TiSi2O6 (C2) by r²SCAN → volume 14.3 Å³/atom
Ta₄AlC₃ (P6₃/mmc, No. 194), (0001) plane strained biaxially by +1.2% by PBEsol → volume 12.8 Å³/atom; vs observed: unstrained Ta4AlC3 (P63/mmc): volume = 12.64 Å³/atom (293 K, diffraction)
GaVC₂ (P6₃mc, No. 186) by revPBE → volume 12.6 Å³/atom
W₃MoS₈ (P6̄m2, No. 187), (0001) plane strained biaxially by -2.25% by GFN1-xTB (tight binding) → volume 16.5 Å³/atom